Simulation summary

hexagonal TiVGe (P-62m, #189)
functional: PBEsol+SOC
theoretical bandgap energy: 0.00 eV

AlVO4 (F-43m)
functional: PBEsol
theoretical bandgap energy: 3.37 eV

tetragonal Bi₂O₂Se (I4/mmm, #139), shear strain of +3% between the [001] and [110] directions
functional: HSE06
theoretical bandgap energy: 1.16 eV

Cu3Au-type MnNi₃, +1% [001] uniaxial strain
functional: TM
theoretical bandgap energy: 0.00 eV
measured: unstrained MnNi3 (ordered fcc, Pm-3m): band gap = 0 eV (metallic, no gap)

NaBaSeF (P4/nmm)
functional: HSE06
theoretical bandgap energy: 3.80 eV

trigonal ZrSnPtS₆ (P3m1, #156), shear strain of +2.25% between the [1-100] and [0001] directions
functional: HSE06+D3(BJ)
theoretical bandgap energy: 1.01 eV

orthorhombic Ti₂CuAl (Pmmm, #47)
functional: HSE06
theoretical bandgap energy: 0.00 eV

monoclinic Be₂Sn₂P₃As (C2, #5), (001) in-plane biaxial strain of -2.4%
functional: r2SCAN
theoretical bandgap energy: 0.95 eV

InCu3O2 (R-3m), at 10 GPa
functional: HSE12s+SOC
theoretical bandgap energy: 0.00 eV

CrAu5 (Cmmm), -2.25% biaxial strain in the (001) plane
functional: HSEsol
theoretical bandgap energy: 0.00 eV

R-Nb₂O₅, -2% [010] uniaxial strain
functional: PBEsol
theoretical bandgap energy: 2.27 eV
measured: unstrained Nb2O5 (amorphous): band gap = 3.4 eV

tetragonal CdHgZn₂S₄ (I-4, #82), same cell size and shape as CdHgZn₂Se₄
functional: PBEsol
theoretical bandgap energy: 0.61 eV

cubic IrPS (P2₁3, #198)
functional: WC
theoretical bandgap energy: 1.74 eV

L12-ordered Ni₃Co, (001) in-plane biaxial strain of +0.8%
functional: HSE06
theoretical bandgap energy: 0.00 eV

half-Heusler ScPdSb (F-43m)
functional: HSE06
theoretical bandgap energy: 0.48 eV
measured: band gap = 0.23 eV

tetragonal MgTi₂Au₃ (P4/mmm, #123)
functional: mBEEF
theoretical bandgap energy: 0.00 eV